{"formula": "Ba2P", "sg": "I4/mmm", "xc": "TM", "calculated band gap [eV]": 0.00}
{"formula": "CaAg3Ga", "sg": "I4mm", "case": "on the lattice of SrAg3Ga", "xc": "MS1", "density of electronic states g(E) within roughly 0.2 eV on either side of the Fermi level [states/eV per atom]": 0.402}
{"formula": "Nb2O5", "sg": "Pmmn", "xc": "r2SCAN", "atomic volume [Å³/atom]": 14.0, "measured": "Nb2O5 (C2/c): volume = 11.91 Å³/atom (diffraction)"}
{"formula": "Rb₂ZrCl₄Br₂", "sg": "No. 139", "xc": "HSE06", "calculated band gap [eV]": 4.32, "measured": "Rb2ZrCl4Br2 (alloy, Fm-3m): optical gap = 3.78 eV (optical band gap)"}
{"formula": "lanthanum indium selenide (LaInSe₃)", "sg": "No. 11", "xc": "HSE06", "calculated Eg^dir [eV]": 1.877, "hole effective mass (harmonic mean over directions) [m_e]": 0.687}
{"formula": "Mg₃BN₃ (magnesium boron nitride)", "sg": "No. 123", "case": "started as Pmmm", "xc": "PBEsol", "remark": "without LO-TO splitting", "highest-frequency Γ mode without LO–TO splitting [cm⁻¹]": 1740}
{"formula": "H₂SeCl", "sg": "No. 1", "case": "at 4 GPa", "xc": "rVV10", "calculated band gap [eV]": 2.22}
{"formula": "As₂Se₃ (arsenic selenide)", "sg": "No. 164", "case": "at 2 GPa", "xc": "HSE06+D3", "calculated band gap [eV]": 0.79, "measured": "As2Se3 (amorphous) at ambient pressure: optical gap = 1.76 eV (298 K, Tauc gap)"}
{"formula": "Sr-Pd-Au compound SrPdAu₄", "sg": "No. 187", "xc": "vdW-DF-cx", "heat of formation [eV per atom]": -0.47}
{"formula": "MgBeGe₂P₄", "sg": "No. 82", "case": "-3.6% biaxial strain in the (001) plane", "xc": "LDA", "calculated band gap [eV]": 0.80}
{"formula": "Rb₂SeF₄Br₂", "sg": "No. 139", "xc": "MS2", "remark": "doubtful: it includes the strain energy of another functional's geometry", "heat of formation [eV per atom]": -1.85}
{"formula": "Mg-Hf-Zr-In compound Mg₆Hf₂ZrIn₃", "sg": "No. 12", "case": "at 6 GPa", "xc": "r²SCAN+rVV10", "atomic volume [Å³/atom]": 19.5}
{"formula": "Li3ScBi2", "sg": "P-3m1", "xc": "r2SCAN", "elastic modulus C33 [GPa]": 77.32, "elastic modulus C44 [GPa]": 31.95, "Poisson's ratio νH in the Hill approximation": 0.209, "longitudinal wave velocity of the polycrystalline aggregate [km s⁻¹]": 3.641, "polycrystalline shear wave velocity [km s⁻¹]": 2.209, "Debye temperature derived from elastic moduli [K]": 263.0}
{"formula": "B3 zinc(II) oxide", "case": "+1.2% uniaxial strain along [001]", "xc": "PBEsol0", "atomic volume [Å³/atom]": 11.6, "measured": "unstrained ZnO (P63mc): volume = 11.90 Å³/atom (293 K, diffraction)"}
{"formula": "SrCaNI", "sg": "No. 164", "case": "-1.5% biaxial strain in the (0001) plane", "xc": "vdW-DF-cx", "E_strain [meV atom⁻¹]": 4.375, "⟨σ∥⟩ (tension positive) [GPa]": -1.914}
{"formula": "SrCa3Te2S2", "sg": "Cmmm", "case": "-1.5% biaxial strain in the (001) plane", "xc": "r2SCAN", "atomic volume [Å³/atom]": 28.6}
{"formula": "SbSO", "sg": "No. 139", "case": "+1% uniaxial strain along [110]", "xc": "LDA", "density of electronic states g(E) within roughly 0.2 eV on either side of the Fermi level [states/eV per atom]": 0.118}
{"formula": "BiSbGeO5", "sg": "Cm", "case": "+2.4% uniaxial strain along [001]", "xc": "HSE06", "calculated Eg^dir [eV]": 3.516, "E_strain [meV atom⁻¹]": 2.877, "axial stress under uniaxial loading (tensile positive) [GPa]": 2.557}
{"formula": "Mg₄Zn₂S₃Se₃", "sg": "No. 156", "case": "on the lattice of Cd4Zn2S3Se3", "xc": "PBEsol", "remark": "without LO-TO splitting", "highest-frequency Γ mode without LO–TO splitting [cm⁻¹]": 356}
{"formula": "Ta-Au compound TaAu", "sg": "No. 123", "case": "on the lattice of TaPt", "xc": "PBEsol+SOC", "density of electronic states g(E) within roughly 0.2 eV on either side of the Fermi level [states/eV per atom]": 0.711, "average band velocity magnitude at EF [10⁵ m/s]": 6.070}
{"formula": "Ba₂Sc₂Ag₂S₄TeSe", "sg": "No. 38", "xc": "PBEsol", "heat of formation [eV per atom]": -1.44}
{"formula": "tantalum zirconium tungsten carbide (TaZr₂W₃C₃)", "sg": "No. 156", "xc": "HSEsol", "calculated band gap [eV]": 0.00}
{"formula": "Zr-Ti-Ag compound ZrTiAg", "sg": "No. 129", "xc": "r²SCAN+SOC", "heat of formation [eV per atom]": -0.07}
{"formula": "CdHgZn2S4", "sg": "Cm", "case": "+1.5% uniaxial strain along [010]", "xc": "r2SCAN", "calculated band gap [eV]": 1.41}